tetragonal RuTi2Si2 (P4/mbm, no. 127) by PET-OMat-S (machine-learned potential) -> bulk modulus 168 GPa
tetragonal sodium metagallate (I-42d, no. 122) by DFT (PBEsol) -> volume 13.0 Å³/atom; vs observed: NaGaO2 (Pna21): volume 13.12 Å³/atom (diffraction)
orthorhombic LiLaSrSSe2 (Cmcm, no. 63) by r²SCAN+D3(BJ)-ATM -> mean electron mass 0.54 m_e
orthorhombic AlIn3As2Sb2 (Pmm2, no. 25), uniaxially strained by +2% along [010] by PET-OMAD-S (machine-learned potential) -> energy relative to the unstrained cell 2.156 meV/atom, uniaxial stress, positive in tension 1.147 GPa